DFT-r2SCAN predicts that V3Zn [Pm-3n, No. 223] has a density of 6.57 g/cm³, a cohesive energy of 3.89 eV/atom and a states at Fermi level of 1.121 per eV per atom.

G0W0 with spin-orbit coupling gives Fr3KPt2BiSb3 [Pmn21, No. 31] a calculated band gap of 1.14 eV.

the Wannier-Mott model (on r2SCAN's masses and permittivity) predicts that Zn2GeS4 [I-4, No. 82] (remark: by the Wannier-Mott model) has a calculated binding energy of the exciton that the optical gap counts of 0.07 eV.

DFT-r2SCAN gives HfMn3Co3Ni (01-12) [R-3m, No. 166] a surface energy of 2.55 J/m².

DFT-r2SCAN gives ZrTiO4 [P21/c] a bulk modulus of 142 GPa. In experiments on ZrTiO4 (columbite-type (alpha-PbO2), disordered cations, Pbcn), the bulk modulus is 144 GPa (ceramic, 300 K, high-pressure x-ray diffraction).

DFT-r2SCAN predicts that rock-salt CaO [Fm-3m] has a magnetic moment of 0.00 μB per atom.

r2SCAN+rVV10 gives IrZn2Sb [Cmc21, No. 36] a formation energy of -0.20 eV per atom.

r2SCAN+rVV10 gives LaMg3InAs4 [P63mc, No. 186] a volume of 25.9 Å³ per atom.

DFT-r2SCAN predicts that SrTaCu2As3 [P42/mnm, No. 136] has a volume of 21.6 Å³ per atom.

r2SCAN+rVV10 gives AgSbTe3 [R3m] a formation energy of -0.05 eV per atom.

DFT-r2SCAN predicts that Pt4Ge [Cmcm, No. 63] has a magnetic moment of 0.00 μB per atom.

DFT-HSE06 predicts that B3P3N8 [Cc, No. 9] has a calculated band gap of 5.01 eV.